Calculated properties

Q: What does SCAN give for Li2SO4·H2O [P21]?
A: The formation energy is -1.78 eV per atom.
Experimentally, Li2SO4·H2O (P21) has a formation enthalpy of -411.57 kcal/mol for Li2SO4(H2O), or -1.7847 eV/atom (298 K).

Task: estimate the PBE0 result for CsSc(SeO3)2 [Pnma] (r²SCAN-relaxed geometry).
Answer: calculated least direct gap 6.65 eV
In experiments on it, the optical gap is 5.2 eV (298 K, UV-vis diffuse reflectance).

Q: What does PBE give for pyrite-type RuO2?
A: The volume is 9.7 Å³ per atom.
When RuO2 (P42/mnm) is measured, the volume is 10.46 Å³/atom (diffraction).

Task: estimate the r²SCAN with independent particles and G0W0's gap, where absorption reaches 1 per μm result for rutile MgF2 [P4_2/mnm] (r²SCAN-relaxed geometry).
Answer: calculated optical gap 12.89 eV
Measurements on it find a band gap of 12.2 eV.

Q: What does HSEsol give for chalcopyrite AgGaS2 [I-42d]?
A: The volume is 21.0 Å³ per atom.
Experimentally, it has a volume of 21.30 Å³/atom (diffraction).

Q: What does RPA give for La3Si2 [P4/mbm] (r²SCAN-relaxed geometry)?
A: The formation energy is -0.64 eV per atom.

Task: estimate the PBE0 result for cubic ScF3 (remark: of the electrons alone, at long wavelengths).
Answer: refractive index 1.42 and birefringence 0.000
As measured, ScF3 (Pm-3m) has a refractive index of 1.4 (single crystal, refractometry at 589 nm).

Q: What does LC-ωPBE give for cubic double perovskite Ba2ZnWO6 (r²SCAN-relaxed geometry)?
A: The calculated least direct gap is 10.03 eV.

Task: estimate the MS2 result for Na2ZnGe2Se6 [I4/mcm].
Answer: formation energy -0.66 eV per atom

Task: estimate the LDA result for CdCl2 [R-3m] (remark: the highest of several in any direction).
Answer: LO phonon at Γ 237 cm⁻¹

Task: estimate the G₀W₀@r²SCAN result for 1T-ZrS2 (geometry from r2SCAN plus rVV10 nonlocal correlation).
Answer: calculated band gap 2.01 eV
In the lab, it shows a band gap of 1.68 eV (C6, indirect).

Q: What does rVV10 give for magnesiochromite (MgCr2O4) (remark: in its own antiferromagnetic order)?
A: The magnetic moment is 0.00 μB per atom.

Task: estimate the PBE result for LaAl [Cmcm].
Answer: volume 26.5 Å³ per atom

Q: What does HSE06 give for olivine LiNiPO4?
A: The calculated band gap is 5.51 eV.
In the lab, it shows an optical gap of 5.1 eV (powder, main absorption edge in diffuse reflectance).

Q: What does PBE+D3 give for ZrSnS3 [Pnma]?
A: The volume is 23.1 Å³ per atom.
As measured, it has a volume of 23.63 Å³/atom (295 K, diffraction).

Q: What does HSE06+D3 give for alpha-Bi2Mo3O12 (remark: D3 may have made this false)?
A: The static dielectric constant is 23.7.
Experimentally, it has a static permittivity of 19 (ceramic, at microwave frequency).

Task: estimate the r²SCANh result for Er2CdS4 [Fd-3m].
Answer: volume 24.7 Å³ per atom
In the lab, it shows a volume of 24.42 Å³/atom (diffraction).

Task: estimate the LDA result for C40 CrSi2 [P6_222].
Answer: calculated band gap 0.32 eV
In the lab, it shows a band gap of 0.3 eV (300 K).

Task: estimate the SCAN result for ferroelectric LiTaO3 [R3c].
Answer: formation energy -2.94 eV per atom
Measurements on it find a formation enthalpy of -1416 kJ/mol (rhombohedral, powder, 298 K, oxide melt solution calorimetry with thermochemical cycle).

Q: What does r²SCANh give for CeAl2 [Fd-3m]?
A: The spin moment of Ce is 1.11 μB.
In the lab, it shows an ordered moment of 0.53 μB (for Ce).

Task: estimate the r²SCAN+rVV10 result for TlCl [Pm-3m].
Answer: static dielectric constant 38.6
Measurements on it find a static permittivity of 32.6 (290 K).

Q: What does BLYP give for AlB2-type CrB2?
A: The isotropic shear modulus is 163 GPa, the isotropic Young's modulus is 393 GPa, the isotropic Poisson's ratio is 0.210, the elastic constant C11 is 558 GPa, the elastic constant C12 is 120 GPa and the elastic constant C13 is 82.4 GPa.
In the lab, it shows a shear modulus of 175 GPa (single crystal, 300 K, rectangular parallelepiped resonance), a Young's modulus of 540 GPa, a Poisson's ratio of 0.206 (single crystal, 300 K, rectangular parallelepiped resonance), a C11 of 583.7 GPa (single crystal, 300 K, rectangular parallelepiped resonance), a C12 of 117.3 GPa (single crystal, 300 K, rectangular parallelepiped resonance) and a C13 of 119.7 GPa (single crystal, 300 K, rectangular parallelepiped resonance).

Q: What does QSGW with the vertex give for rhombohedral CsGeCl3 [R3m] (on the r2SCAN+rVV10 structure)?
A: The calculated least direct gap is 3.64 eV.

Q: What does MACE-MPA-0 (a learned potential that was trained on PBE), at its own relaxed structure and not DFT's give for alpha-Na2B4O7?
A: The volume is 11.9 Å³ per atom.
When it is measured, the volume is 11.34 Å³/atom (298 K, diffraction).

Q: What does G₀W₀@HSE06 give for Cs5P5Se12 [P-4] (geometry from r2SCAN plus rVV10 nonlocal correlation)?
A: The calculated band gap is 3.03 eV.
In the lab, it shows an optical gap of 2.17 eV (approximate absorption edge).

Task: estimate the AM05 result for Pr3Ga3Ge2O10S3 [P-62c].
Answer: volume 15.5 Å³ per atom

Q: What does RPBE give for B4C [Cm] (remark: in the model cell's axes, which needn't be the real crystal's)?
A: The elastic constant C11 is 486 GPa, the elastic constant C12 is 92.7 GPa, the elastic constant C13 is 86.8 GPa, the elastic constant C33 is 534 GPa, the elastic constant C44 is 199 GPa and the elastic constant C66 is 182 GPa.

Q: What does revPBE give for CaNb2O6 [Pbcn]?
A: The lattice constant a is 15.184 Å, the lattice constant b is 6.020 Å and the lattice constant c is 5.269 Å.
As measured, it has a = 14.926, b = 5.752, c = 5.204 Å (diffraction, on the paper's own axes).

Task: estimate the PBEsol, at 300 K with vibrations, on the crystal relaxed again in that result for α-CsCl [Pm-3m].
Answer: volume 35.3 Å³ per atom
As measured, it has a volume of 35.04 Å³/atom (diffraction).

Q: What does PET-OMATPES (a learned potential that was trained on r²SCAN), at its own relaxed structure and not DFT's give for cubic BaF2 [Fm-3m]?
A: The volume is 19.7 Å³ per atom.
Measurements on BaF2 (Fm-3m) find a volume of 19.86 Å³/atom (diffraction).

Task: estimate the r²SCAN result for huntite-type GdFe3(BO3)4.
Answer: volume 10.0 Å³ per atom
When it is measured, the volume is 9.87 Å³/atom (297 K, diffraction).

Task: estimate the optB88-vdW result for BaCrO4 [Pnma].
Answer: elastic constant C33 106 GPa, elastic constant C44 1.8 GPa and elastic constant C66 17.7 GPa